Simulation summary

Hf₃TiSe₈ (No. 12) by r²SCAN+D3(BJ) → V/N 24 Å3/atom
ScB₃O₆ (No. 5) by MACE-MPA-0 (machine-learned potential) → V/N 12 Å3/atom
Ge₃Si₃N₈ (No. 5), -2% uniaxial strain along [001] by DFT-PBEsol → V/N 10 Å3/atom
Ti2WSi2Ge4 (C2), +2.4% uniaxial strain along [010] by DFT-PBEsol → V/N 15 Å3/atom
Ta2NbSi6 (C222) by DFT-PBE → V/N 15 Å3/atom
Ca₂HfSnO₆ (No. 25) by DFT-PBEsol → V/N 13 Å3/atom
Ta₂O₅ (No. 59) by PET-OMat-S (machine-learned potential) → V/N 14 Å3/atom [measured: Ta2O5 (Pmmm): volume = 12.73 Å³/atom (diffraction)]
half-Heusler LuNiBi (F-43m) by DFT-PBE → V/N 22 Å3/atom